Calculated properties

We ran DFT (LDA) on Nb7TiN8 (P2/m, #10) and found that its V/N is 10.3 Å3/atom. Experiment gives CuLa2O4 (Cmce) a volume of 13.63 Å³/atom (diffraction). When T′-phase CuLa2O4 is calculated with DFT-PBEsol, the V/N is 14.0 Å3/atom. We ran DFT-r2SCAN on CdBa (Pm-3m, #221) and found that its V/N is 37.8 Å3/atom. When HfSi5N8 (Pm, #6) is calculated with PET-MAD-S 1.6 (machine-learned potential), the V/N is 11.4 Å3/atom. In experiments on ZrC (Fm-3m), the volume is 12.98 Å³/atom (298 K, diffraction). We ran AM05 on ZrC (P63mc) and found that its V/N is 16.0 Å3/atom. When Y2La4O9 (C2/m, #12) (-0.75% biaxial strain parallel to (100)) is calculated with DFT-r2SCAN, the V/N is 15.3 Å3/atom. We ran DFT-PBEsol on ordered TiGe0.25Si1.75 (C2, #5) (uniaxially strained by +3% along [001]) and found that its V/N is 14.3 Å3/atom. When Sn4PbSe5 (I4/mmm, #139) is calculated with DFT-PBEsol, the V/N is 26.7 Å3/atom.